Compound & Symmetry & Functional & Remark & Result & observed \\
\hline
GeS$_2$ (germanium disulfide) & #33 & PET-MAD-S 1.6 (machine-learned potential) & - & volume 24 Å³/atom & GeS2 (I-42d): volume = 22.88 Å³/atom (diffraction) \\
C$_2$Hf$_3$N & #164 & DFT (PBEsol) & - & lowest optical phonon at the zone centre (negative if imaginary) 104.4 cm⁻¹; resistivity from phonons at 300 K (in the basal plane) 8.579 μΩ cm; resistivity from phonons at 300 K (along c) 13.56 μΩ cm; electron-phonon coupling constant λ 0.276; electrons' mean free path at 300 K 16.37 nm & - \\
As$_6$Ca$_4$NbTa & #5 & revTPSS & - & density of states within about 0.4 eV of the Fermi level 0.187 states/eV per atom & - \\
Bi$_2$Cl$_2$STe & #156 & DD-RSH-CAM & - & calculated smallest direct gap 1.890 eV & - \\
HfZrSnTe₆ & P3m1 & DFT-LDA & - & density of states within about 0.2 eV of the Fermi level 0.369 states/eV per atom & - \\
cubic magnesium metasilicate perovskite & - & r2SCAN meta-GGA & - & volume 9 Å³/atom & MgSiO3 (Pbca): volume = 10.42 Å³/atom (diffraction) \\
Pt6SiGe & I-42m & DFT (PBEsol) & - & density of states within about 0.2 eV of the Fermi level 0.276 states/eV per atom & - \\
Cd2HgZnSe3S & Pmm2 & optB88-vdW & doubtful: it includes the strain energy of another functional's geometry & formation energy -0.5 eV/atom & - \\